{"compound": "La3Rh2Ga3", "space_group": "P-62m", "method": "SevenNet-0 (machine-learned potential)", "bulk modulus B_0 [GPa]": 62}
{"compound": "Zn3Al3Ga2", "space_group": "R-3m", "method": "BEEF-vdW", "mean atomic volume [Å³ per atom]": 16.7}
{"compound": "SrZnBi2", "space_group": "I4/mmm", "system": "C_{i}⁰ defect, supercell of 32 atoms", "method": "HSE03", "average DOS within approximately ±0.4 eV of the Fermi level [states/eV per atom]": 0.205}
{"compound": "Ti3InN2", "space_group": "P6_3/mmc", "system": "Ti_{In}⁰ defect, 48-atom supercell, referenced to the pure elements", "method": "PET-MAD-S 1.6 (machine-learned potential)", "energy of formation [eV]": 0.52}
{"compound": "K2HfTaO6", "space_group": "Fm-3m", "system": "Va_{Hf}⁰ defect, 40-atom supercell, referenced to the pure elements", "method": "r2SCAN", "energy of formation [eV]": 19.68}
{"compound": "Zr2Ti3Si4", "space_group": "P21/c", "system": "In substituting for Si (next to 1 Si, 5 Ti and 3 Zr), 1 in 16", "method": "PBEsol", "average DOS within approximately ±0.4 eV of the Fermi level [states/eV per atom]": 0.646}
{"compound": "Sn2HfF8", "system": "Va_{Sn}⁰ defect in a sheet, supercell of 33 atoms", "method": "HSE06", "height difference Δz between the highest and lowest atoms [Å]": 3.395, "mean outward relaxation of the nearest neighbours around the defect [Å]": 0.042, "largest host-atom relaxation distance [Å]": 1.509}
{"compound": "Na2ZrTeO6 (11-20) surface", "space_group": "R-3", "system": "film thickness 11.1 Å", "method": "HSE06", "surface formation energy [J/m2]": 1.35}
{"compound": "Ge6Si5C", "space_group": "Pm", "system": "Bi_{Ge} defect (site 2 of 6), 1 in every 12 substituted", "method": "HSE06", "average DOS within approximately ±0.4 eV of the Fermi level [states/eV per atom]": 0.102}
{"compound": "TiCoSi", "space_group": "P-62m", "system": "Cd substituting for Si (next to 3 Co and 6 Ti), 1 in 9", "method": "r2SCAN+SOC", "remark": "doubtful: the average over energy may be far from the value at the Fermi level itself, and can even change the other way", "average DOS within approximately ±0.4 eV of the Fermi level [states/eV per atom]": 0.648}
{"compound": "Sr3SbO6", "space_group": "R-3", "system": "Y substituting for Sr (site 1 of 2), 1 in 12", "method": "PBEsol", "average DOS within approximately ±0.4 eV of the Fermi level [states/eV per atom]": 0.723}
{"compound": "NbRhAs2", "space_group": "Pnma", "system": "Au_{Rh} defect, 1 in every 8 substituted", "method": "r2SCAN", "substitution energy [eV]": 1.31}
{"compound": "Ta2S3", "system": "thin film exposing the (110) face, approx. thickness 11 Å, V instead of the outermost Ta", "method": "HSE06", "calculated E_g^dir [eV]": 0.243}
{"compound": "Na3CrCl6", "space_group": "P-31c", "system": "S_{Cl} defect, 1 in every 24 substituted", "method": "r2SCAN", "remark": "doubtful", "calculated largest eigenvalue gap in the neighborhood of the Fermi level [eV]": 1.056, "calculated occupied-unoccupied gap [eV]": 0.817}
{"compound": "Y6LiCu11Sn3Ge9", "space_group": "P2", "method": "HSE06", "average DOS within approximately ±0.4 eV of the Fermi level [states/eV per atom]": 0.262}
{"compound": "CsCrSe2 (11-20) surface", "space_group": "R-3m", "system": "film thickness 9.6 Å", "method": "PBEsol+DMFT", "maximum long-time d-shell magnetic moment in the paramagnetic phase [μB]": 3.291, "largest unscreened (instantaneous) d-shell local moment [μB]": 3.480}
{"compound": "Hg2Zn6Se5STe2", "space_group": "P1", "system": "far configuration", "method": "SCAN0", "remark": "doubtful: it includes the strain energy of another functional's geometry", "binding energy E_b of the defect pair (negative for attraction) [eV]": -0.095}
{"compound": "Cs2SnSb2", "space_group": "C2/c", "system": "Va_{Sn}⁰ defect, 30-atom supercell, referenced to the pure elements", "method": "r2SCAN", "energy of formation [eV]": 2.35}
{"compound": "GdCu4In", "space_group": "F-43m", "system": "Va_{Gd}⁰ defect, 24-atom supercell, referenced to the pure elements", "method": "r2SCAN", "energy of formation [eV]": 2.48}
{"compound": "pyrite-type GeN2", "space_group": "Pa-3", "system": "Rh_{Ge} defect, 1 in every 16 substituted", "method": "r2SCAN", "cell length a [Å]": 4.689, "⟨d_NN⟩ (dopant site, 6-fold coordination) [Å]": 2.044, "volume change per atom [%]": 0.706}
{"compound": "Ru2CoAl3", "space_group": "P4/mmm", "system": "Va_{Ru}⁰ defect, supercell of 24 atoms", "method": "HISS", "average DOS within approximately ±0.4 eV of the Fermi level [states/eV per atom]": 0.300}
{"compound": "As5P3", "space_group": "P1", "method": "r2SCAN+rVV10", "ΔE_f [eV/atom]": 0.04}
{"compound": "Nb5MoN6", "space_group": "P-31m", "method": "PET-MAD-S 1.6 (machine-learned potential)", "ΔE_f [eV/atom]": -1.06}
{"compound": "Rb2MnF5", "space_group": "P4/mmm", "method": "rSCAN", "remark": "not the ground state", "maximum local spin moment [μB]": 3.681, "expt.": "ordered moment 3.3 μB (for Mn, give or take 0.1, by neutron diffraction, on a powder)"}